{"compound": "trigonal Zn₂SrN₂ (112̄0)", "space_group": "P3̄m1", "system": "3.6 Å slab", "method": "HSE06@PBE", "calculated band gap [eV]": 1.39, "observed": "bulk Zn2SrN2 (P-3m1): band gap = 1.6 eV (powder)"}
{"compound": "orthorhombic Ga₂InN₃ (100)", "space_group": "Cmc2₁", "system": "9.9 Å slab", "method": "HSE06@PBE", "calculated band gap [eV]": 2.33}
{"compound": "trigonal V₂ZrCN₂", "space_group": "P3m1", "method": "DFT (PBEsol)", "calculated band gap [eV]": 0.00}
{"compound": "HfO2", "space_group": "Pca21", "system": "(100) surface, 10.4 Å film", "method": "DFT (PBE)", "calculated band gap [eV]": 4.26, "observed": "bulk HfO2 (amorphous): band gap = 5.7 eV (electron energy loss spectroscopy)"}